First-principles data

CSnTi<sub>2</sub> MAX phase (+2% uniaxial strain along [0001], other dimensions held) was studied in LDA, where its theoretical band gap equals 0.0 eV. Within PET-OMAD-S (machine-learned potential), CInTa<sub>3</sub> in #221 is found to have a bulk modulus of 202 GPa. Within rigid-ion Morse (force field), ordered Mg<sub>0.5</sub>Zn<sub>0.5</sub>O in #156 (+1.5% biaxial strain in the (0001) plane, other dimensions held) is found to have an energy relative to the unstrained cell of 5.057 meV/atom and a mean in-plane stress, positive in tension of 4.402 GPa. In the lab, SiC (phase not stated) shows a static permittivity of 9.72 (single crystal, infrared Lorentz oscillator parameter). 2H-SiC in P63mc was studied in PBE, where its static dielectric constant equals 11. In experiments on Ti (P63/mmc) at ambient pressure, the resistivity is 48 μΩ cm (single crystal, along c, 273 K) and the electron–phonon coupling constant is 0.38 (by McMillan's formula, from Tc and Debye temperature, mu* = 0.13). In experiments on Ti (hexagonal, P63/mmc) at ambient pressure, the resistivity is 45.4 μΩ cm (single crystal, in the basal plane, 298 K). alpha-Ti in #194 (at 3 GPa) was studied in PBEsol, where its lowest optical phonon at the zone centre (negative if imaginary) equals 125.9 cm⁻¹, its resistivity from phonons at 300 K (in the basal plane) equals 50.23 μΩ cm, its resistivity from phonons at 300 K (along c) equals 47.42 μΩ cm, its electron-phonon coupling constant λ equals 0.646 and its electrons' mean free path at 300 K equals 2.618 nm. Experimentally, ZnSe (F-43m) has a band gap of 2.67 eV (300 K, direct). ZnSe in P63/mmc was studied in LDA, where its theoretical band gap equals 0.0 eV. Within PBEsol, CuAu-ordered In<sub>0.5</sub>Ga<sub>0.5</sub>P (+1% biaxial strain in the (001) plane) is found to have a hole mass (harmonic mean over directions) of 0.154 m_e, a shear modulus (Hill average) of 39.69 GPa, a Young's modulus (Hill average) of 100.4 GPa, an elastic constant C11 of 129.3 GPa and an elastic constant C12 of 29.52 GPa. In experiments on unstrained BN (cubic, F-43m), the thermal conductivity is 6 W/(cm K) (300 K), the thermal conductivity is 740 W/(m K) (296 K) and the thermal conductivity is 6 W/(cm K) (polycrystal). BN in F-43m (+1.5% biaxial strain in the (001) plane) was studied in PBEsol, where its lowest optical phonon at the zone centre (negative if imaginary) equals 1014 cm⁻¹, its mean lattice thermal conductivity at 300 K equals 787.5 W/(m K), its lattice thermal conductivity across the c axis at 300 K equals 790.9 W/(m K), its lattice thermal conductivity along the c axis at 300 K equals 780.5 W/(m K) and its mean lattice thermal conductivity at 300 K with a single isotope of each element equals 1677 W/(m K). fluorite-type AuGa<sub>2</sub> (-1.5% biaxial strain in the (001) plane) was studied in r²SCAN (remark: doubtful), where its energy relative to the unstrained cell equals 2.076 meV/atom. BGaP<sub>2</sub> in #156 (at 1.5 GPa) was studied in PBEsol, where its theoretical band gap equals 0.2 eV. Within r²SCAN, Ag2In3 in P-3m1 is found to have a formation energy of 0.0 eV per atom. NaTaP2 in R-3m was studied in PBEsol, where its volume equals 19 Å³ per atom.